At the PBE level, aluminum-site germanium in AlIn3NP3 [Amm2] (25% Ge-doped) shows a unit cell dimension a of 3.968 Å, a b-axis length of 7.976 Å, a c of 11.27 Å, a ⟨d⟩ from the doped site to its 4 NNs of 2.355 Å and a change in cell volume per atom of 0.504 %.

According to r2SCAN, Sn substituting for In (next to 4 As) in In2GaAs2Sb [P3m1] (25% Sn) has a unit cell dimension a of 4.396 Å, a c of 10.56 Å, a ⟨d⟩ from the doped site to its 4 NNs of 2.673 Å and a change in cell volume per atom of 2.258 %.

At the r2SCAN level, As substituting for S in wurtzite MgS [P63mc] (2.78% As) shows a unit cell dimension a of 4.040 Å, a c of 6.429 Å, a ⟨d⟩ from the doped site to its 4 NNs of 2.595 Å and a change in cell volume per atom of 0.620 %.

According to PBEsol, lead-site antimony (site 1 of 2) in SnPb4Se5 [R-3m] (25% Sb-doped) has a unit cell dimension a of 4.347 Å, a c of 50.30 Å, a ⟨d⟩ from the doped site to its 6 NNs of 2.924 Å and a change in cell volume per atom of -1.977 %.

At the LDA level, GaScYN3 [P3m1] shows a unit cell dimension a of 3.207 Å and a c of 7.627 Å.

At the PBE level, TiZrSr2O6 [I4/m] shows a unit cell dimension a of 5.682 Å, a c of 8.157 Å, a D_calc of 5.175 g/cc, a mean distance to the closest neighbouring atom of 2.122 Å and a shortest interatomic contact of 1.981 Å.

According to LDA, silicon-site indium (6-fold site) in GeSi2N4 [R3m] (1 out of 8) has a unit cell dimension a of 5.642 Å, a c of 13.86 Å, a ⟨d⟩ from the doped site to its 6 NNs of 2.098 Å and a change in cell volume per atom of 4.643 %.

At the PBEsol level, wurtzite GaAs shows a unit cell dimension a of 4.010 Å, a c of 6.609 Å, a D_calc of 5.218 g/cc, a mean distance to the closest neighbouring atom of 2.461 Å and a shortest interatomic contact of 2.461 Å. When GaAs (P63mc) is measured, a = 3.989, c = 6.564 Å (powder). When GaAs (zincblende, F-43m) is measured, the density is 5.31 g/cm³ (300 K).

According to PBEsol, ScSi2NbO8 [I-4m2] has a unit cell dimension a of 6.490 Å and a c of 5.918 Å.

According to r2SCAN, CoBi [P63/mmc] has a unit cell dimension a of 4.009 Å and a c of 5.303 Å.

At the PBE level, Te substituting for Sb in AlSb [F-43m] (6.25% Te) shows a unit cell dimension a of 6.248 Å, a ⟨d⟩ from the doped site to its 4 NNs of 2.791 Å and a change in cell volume per atom of 0.790 %.

At the PBE level, zinc-site copper in ZnPdSrSi2 [I-4m2] (1 out of 5) shows a unit cell dimension a of 4.278 Å, a c of 10.22 Å, a ⟨d⟩ from the doped site to its 4 NNs of 2.455 Å and a change in cell volume per atom of -0.587 %.

At the PBEsol level, AlGaS3 [Cm] shows a unit cell dimension a of 15.30 Å, a b-axis length of 3.624 Å, a c of 7.003 Å, a D_calc of 3.386 g/cc, a mean distance to the closest neighbouring atom of 2.305 Å and a lattice angle β of the conventional cell of 103.0 degrees.

According to PBE, B20 FeSi has a unit cell dimension a of 4.464 Å. Experimentally, it has a = 4.495 Å (cubic B20, X-ray diffraction).

According to PBEsol, Tl2SbBi [P4/mmm] has a unit cell dimension a of 4.666 Å and a c of 5.371 Å.

According to PBEsol, LiTlIBr [R3m] has a unit cell dimension a of 4.252 Å, a c of 22.75 Å, a D_calc of 5.847 g/cc, a mean distance to the closest neighbouring atom of 2.973 Å and a mean interatomic distance between thallium and its 6 nearest neighbouring atoms of 3.336 Å.

According to PBE, NiZrHfP [P21/m] has a unit cell dimension a of 5.237 Å, a b-axis length of 3.619 Å, a c of 7.441 Å, a D_calc of 9.013 g/cc, a mean distance to the closest neighbouring atom of 2.496 Å and a lattice angle β of the conventional cell of 110.2 degrees.

At the PBEsol level, S substituting for P in In3GaP4 [P-43m] (1 in 16) shows a unit cell dimension a of 5.785 Å, a ⟨d⟩ from the doped site to its 4 NNs of 2.584 Å and a change in cell volume per atom of 0.943 %.

At the rVV10 level, Re substituting for Mo in NbMoS4 [P-6m2] (under +3% of biaxial strain in the (0001) plane, 1 in 4) shows a unit cell dimension a of 3.323 Å, a c of 12.17 Å, a ⟨d⟩ from the doped site to its 6 NNs of 2.439 Å and a change in cell volume per atom of -0.854 %.

According to PBEsol, rutile CrO2 [P42/mnm] has a unit cell dimension a of 4.394 Å and a c of 2.890 Å. Measurements on it find a = 4.41, c = 2.91 Å (tetragonal).

According to PBE, ZnCdO2 [Pmc21] has a unit cell dimension a of 3.440 Å, a b-axis length of 6.072 Å, a c of 5.579 Å, a D_calc of 5.979 g/cc, a mean distance to the closest neighbouring atom of 2.057 Å and a mean interatomic distance between cadmium and its 4 nearest neighbouring atoms of 2.229 Å.

According to PBE+D3(BJ), Bi2Sb2Te5Se [Cm] has a unit cell dimension a of 20.05 Å, a b-axis length of 4.290 Å, a c of 7.429 Å, a D_calc of 7.218 g/cc, a mean distance to the closest neighbouring atom of 3.003 Å and a lattice angle β of the conventional cell of 97.11 degrees.

According to PBE, Bi substituting for Sb in Hf3Sb [P63/mmc] (1 in 6) has a unit cell dimension a of 6.233 Å, a c of 5.170 Å, a ⟨d⟩ from the doped site to its 12 NNs of 3.175 Å and a change in cell volume per atom of 0.802 %.

According to PBE, copper-site magnesium in cuprite (Cu2O) (12.5% Mg-doped) has a unit cell dimension a of 4.366 Å, a ⟨d⟩ from the doped site to its 2 NNs of 1.929 Å and a change in cell volume per atom of 4.000 %.